Compound, Space group, Case, experimental value, Method, Result
Ba3 Hf1 O5, No. 123, -, -, r2SCAN, total magnetic moment per atom 0.0 Bohr magnetons per atom
Fe2 Ru3 Ta2, No. 139, -, -, r2SCAN, calculated E_gap 0.0 eV
C15 TaBe2, -, (211) face, -, r2SCAN, E_surf 2.8 J/m²
Al1 N1, No. 148, -, "Al1 N1 (F-43m): smallest direct gap = 5.93 eV (film, spectroscopic ellipsometry)", HSE06, calculated minimum direct band gap 4.97 eV